First-principles data

Calculations on BaIrRh2In4 (space group R-3m) (+1.5% biaxial strain in the (11-20) plane) with PET-OMAD-S (machine-learned potential) yield a cell volume per atom of 22.4 Å³ per atom.
Calculations on orthorhombic KAg₃ZrSe₂S₂ (space group Cmm2) (+2% biaxial strain in the (001) plane) with HSE06 hybrid DFT yield a cell volume per atom of 29.6 Å³ per atom.
With MACE-MPA-0 (machine-learned potential), we obtain for tetragonal HfAuAg (space group I4mm) a cell volume per atom of 18.6 Å³ per atom.
With SevenNet-0 (machine-learned potential), we obtain for Fe2PtGa3 (space group P4/mmm) a cell volume per atom of 13.4 Å³ per atom.
With DFT (PBEsol), we obtain for rhombohedral LaCuO₃ (space group R3̄c) (-0.5% biaxial strain in the (0001) plane) a cell volume per atom of 11.2 Å³ per atom. In the lab, unstrained LaCuO3 (R-3c) shows a volume of 11.54 Å³/atom (diffraction).
Calculations on hexagonal V₃Nb₃Ge₂Si (space group P6̄2m) (at 20 GPa) with DFT (PBEsol) yield a cell volume per atom of 13.6 Å³ per atom.
With DFT (PBEsol), we obtain for rhombohedral Ga₃Al₅N₇As (space group R3m) a cell volume per atom of 11.9 Å³ per atom.
Calculations on tetragonal CrFeNi₆ (space group P4/mmm) with PET-OMat-S (machine-learned potential) yield a cell volume per atom of 11.1 Å³ per atom.